When Ag2LuGaSe4 (I-4) is calculated with PBE0, the computed band gap is 2.8 eV.

When CaInSn4 (C2/m) is calculated with HISS (remark: doubtful: it relaxed to a cell whose proportions differ from the given one's by over 8%), the computed band gap is 0.0 eV.

Experimentally, unstrained PbO (litharge (α, tetragonal), P4/nmm) has a band gap of 1.9 eV. We ran LDA on α-PbO (P4/nmm) (-1.5% biaxial strain in the (110) plane) and found that its computed band gap is 1.0 eV.

We ran GW (G₀W₀@HSE06) on YSc6GaN8 (Cmmm) and found that its computed band gap is 1.4 eV.

When Mg2ScCu3 (P4/mmm) is calculated with HSE06, the computed band gap is 0.0 eV.

We ran PBEsol on ZnAl4As4S (R3m) and found that its computed band gap is 1.3 eV.

Experimentally, CuGeO3 (Pmma) has an optical gap of 3.5 eV (roughly, at an unstated temperature, from the absorption edge). When orthorhombic CuGeO3 is calculated with HSE06+D3(BJ) (remark: not the ground state), the computed band gap is 3.4 eV.

When HfTa2Ru3 (P4/mmm) (on the lattice of HfZr2Ru3) is calculated with HISS, the computed band gap is 0.0 eV.

We ran r²SCAN on Nb5Mo3 (P4/mmm) (+2% biaxial strain in the (100) plane, other dimensions held) and found that its computed band gap is 0.0 eV.

We ran GW (G₀W₀@r²SCAN) on RbInW2O8 (P-3m1) and found that its computed band gap is 6.9 eV.

We ran r²SCAN on InAl2P3 (I-4m2) (at 4 GPa) and found that its computed band gap is 1.8 eV.

We ran SCAN on Mg2NiAg (Fm-3m) and found that its computed band gap is 0.0 eV.

When BaMgBiH (P4/nmm) is calculated with DD-r²SCANH, the computed band gap is 1.6 eV.

We ran HISS on CaAu2 (Imma) (on the lattice of CaZn2) and found that its computed band gap is 0.0 eV.

We ran PBEsol on LaAgAu2 (I4/mmm) (on the lattice of LaRhAu2) and found that its computed band gap is 0.0 eV.

When Li2InYSe4 (P2/m) is calculated with WC, the computed band gap is 0.6 eV.